In4SnSe8 (R3m) | r2SCANh | computed least direct gap 0.68 eV | computed band gap with spin-orbit coupling 0.52 eV | density 5.69 g/cm³ | energy above competing phases 22 meV/atom
chalcopyrite CdGeP2 (I-42d) | HSE06 | computed least direct gap 1.68 eV | density 4.56 g/cm³ | energy above competing phases -13 meV/atom; vs lab value: band gap 1.8 eV, density 4.48 g/cm³ (chalcopyrite)
scheelite LuVO4 | HSE06 | computed least direct gap 4.18 eV | computed band gap with spin-orbit coupling 4.17 eV; vs lab value: LuVO4 (I41/amd): band gap 3.76 eV (optical absorption), band gap 3.87 eV (luminescence excitation spectra)
MgCdSi2P4 (I-4) | HSE06 | computed least direct gap 2.12 eV | computed band gap with spin-orbit coupling 2.12 eV | density 3.13 g/cm³ | energy above competing phases -2 meV/atom
Ra4Zr3O10 (I4/mmm) | HSE06 | computed least direct gap 4.82 eV | computed band gap with spin-orbit coupling 4.66 eV
Ca3Al3SbSi2O14 (P321) | HSE06 | computed least direct gap 6.13 eV | computed band gap with spin-orbit coupling 5.99 eV
TlSbCl4 (P2_1/c) | HSE06 | computed least direct gap 4.25 eV
Ag2CdSiSe4 (Pmn2_1) | HSE06 | computed least direct gap 1.46 eV | computed band gap with spin-orbit coupling 1.46 eV
GaTe (R3m) | HSE06+D3 | computed least direct gap 1.33 eV | computed band gap with spin-orbit coupling 0.54 eV | density 5.72 g/cm³ | energy above competing phases 6 meV/atom; vs lab value: GaTe (C2/m): band gap 1.66 eV (298 K); GaTe (P63/mmc): smallest direct gap 1.45 eV (film, optical transmission); GaTe (monoclinic, C2/m): density 5.44 g/cm³
BiOS (I4/mmm) | HSE06 | computed least direct gap 1.75 eV | computed band gap with spin-orbit coupling 0.95 eV
LaNbO4 (P2_1/c) | HSE06 | computed least direct gap 5.03 eV | computed band gap with spin-orbit coupling 4.92 eV; vs lab value: LaNbO4 (C2/c): optical gap 4.35 eV (from a fit that allows for excitons, at an unstated temperature, by diffuse reflectance, on a powder); LaNbO4 (monoclinic fergusonite, C2/c): band gap 4.35 eV (powder, UV-vis diffuse reflectance)
BiScS3 (R3c) | HSE06 | computed least direct gap 2.45 eV | computed band gap with spin-orbit coupling 1.63 eV
LaTaO4 (P2/c) | HSE06 | computed least direct gap 5.82 eV
CaLaZnNbO6 (Pc), no spin | r2SCAN | computed least direct gap 3.79 eV
NbO(AsO4) (P4/n) | r2SCAN | computed least direct gap 3.88 eV
Ca3Ga2P4 (C2/c) | HSE06 | computed least direct gap 1.79 eV